Calculated properties

At the HSE06 level, Mg2Zn3O5 (space group Cm) shows a calculated band gap of 3.29 eV. Measurements on Zn0.6Mg0.4O (alloy, wurtzite, P63mc) find an optical gap of 4.35 eV (film, 298 K, direct-gap plot, excitonic edge, barrier layer, optical transmittance).

According to HSE06, monoclinic Fe4AlGaB4 (space group #12) has a calculated band gap of 0.00 eV.

At the sX-LDA level, MoBr6 (space group R-3) (at 2 GPa) shows a calculated band gap of 0.29 eV.

According to WC, BeZn3Te4 (space group I-42m) (-1% biaxial strain in the (001) plane) has a calculated band gap of 1.78 eV.

At the TPSSh level, Mg2CdHgZn2Te6 (space group P2) shows a calculated band gap of 0.99 eV.

According to optB88-vdW, Ti2Sn3S10 (space group P-3m1) has a calculated band gap of 0.48 eV.

At the HSEsol level, cubic CrIr3 (space group #221) shows a calculated band gap of 0.00 eV.

At the HISS level, cubic HfAu2Zn (space group #225) shows a calculated band gap of 0.00 eV.

At the HSE06 level, monoclinic FePTe (space group #14) shows a calculated band gap of 1.87 eV.

According to HSE06, LiAgRuH6 (space group P-6m2) has a calculated band gap of 0.00 eV.

At the PBE0-1/3 level, rhombohedral YLiSTe (space group #166) shows a calculated band gap of 4.03 eV.

According to PBEsol, Lu4InGaN6 (space group P2/m) has a calculated band gap of 0.86 eV.

According to HSE06, cubic Mn3ZnC (space group #221) (+2.4% biaxial strain in the (110) plane) has a calculated band gap of 0.00 eV.

At the HSE06 level, orthorhombic In2AlBAs4 (space group #38) (on the lattice of In2AlBP4) shows a calculated band gap of 0.49 eV.

At the HSE06 level, monoclinic Au4PdIn (space group #12) shows a calculated band gap of 0.00 eV.

According to HSE06, orthorhombic NaTl3Br4 (space group #65) has a calculated band gap of 2.74 eV.

According to HSE06, orthorhombic MgGa2SiN4 (space group #25) has a calculated band gap of 2.87 eV.

At the HSE06 level, tetragonal MnS (space group #119) shows a calculated band gap of 3.55 eV.

At the TASK level, ZnP2 (space group Pna21) (on the lattice of HgP2) shows a calculated band gap of 2.23 eV. Experimentally, unstrained ZnP2 (P41212) has a band gap of 2.21 eV (optical spectra).

At the AM05 level, monoclinic Mg2Si2PSbAs2 (space group #5) shows a calculated band gap of 0.93 eV.

According to HSE06, Ge2BiAsTe5 (space group Cm) (remark: doubtful) has a calculated band gap of 0.17 eV.

At the HSE06 level, monoclinic LuNbO4 (space group #12) shows a calculated band gap of 4.90 eV.

At the HSE06 level, Ca2PtIn (space group P4/mmm) (remark: doubtful: it relaxed to a cell whose proportions differ from the given one's by over 8%) shows a calculated band gap of 0.00 eV.

According to PBEsol, antifluorite Mg2Si (-1.2% uniaxial strain along [001]) (remark: doubtful: the gap is so narrow that the bands may be crossed or inverted) has a calculated band gap of 0.02 eV. As measured, unstrained Mg2Si (cubic, Fm-3m) has a band gap of 0.77 eV.